Computed values

At the r2SCAN level, HfCoBC (P4/nmm) shows a m(Co) of 0.13 μB.

According to r²SCAN+U, Tl3Pu2Br8 (C2/m) has a m(Pu) of 5.19 μB.

According to r2SCAN, Mn2TaAl (P4/mmm) has a m(Mn) of 3.03 μB, a m(Ta) of -0.77 μB and a m(Al) of -0.14 μB.

At the r²SCAN+U+rVV10 level, Cr3TeI7 (P3m1) shows a m(Cr) of 3.27 μB and a m(Te) of -0.34 μB.

According to r2SCAN, SrNb2F11 (Ibam) has a m(Nb) of 0.24 μB.

At the r2SCAN level, CrRhAl2 (Fm-3m) shows a m(Cr) of 3.09 μB, a m(Rh) of 0.03 μB and a m(Al) of -0.04 μB.

When Fe0.5Ni0.5 (alloy, Fm-3m) is measured, the ordered moment is 0.67 μB (for Ni, neutron diffraction and magnetometry). When FeNi (alloy, Fm-3m) is measured, the ordered moment is 2.6 μB (for Fe, neutron diffuse scattering). According to r2SCAN, FeNi (Pmmn) has a m(Fe) of 2.96 μB and a m(Ni) of 0.77 μB.

According to r2SCAN, Ni3AgN (Pm-3m) has a m(Ni) of 0.37 μB and a m(N) of 0.12 μB.

According to r2SCAN, Ba4Sr3Ca2 (C2/m) has a m(Ca) of -0.05 μB.

At the r²SCAN+rVV10 level, UNBr (R-3m) shows a m(U) of 1.59 μB and a m(N) of -0.12 μB.

According to r2SCAN, K3OsO4(OH)2 (P21/m) has a m(Os) of 0.36 μB.

At the r2SCAN level, MgPdIr2O6 (Cmmm) shows a m(Ir) of 0.41 μB.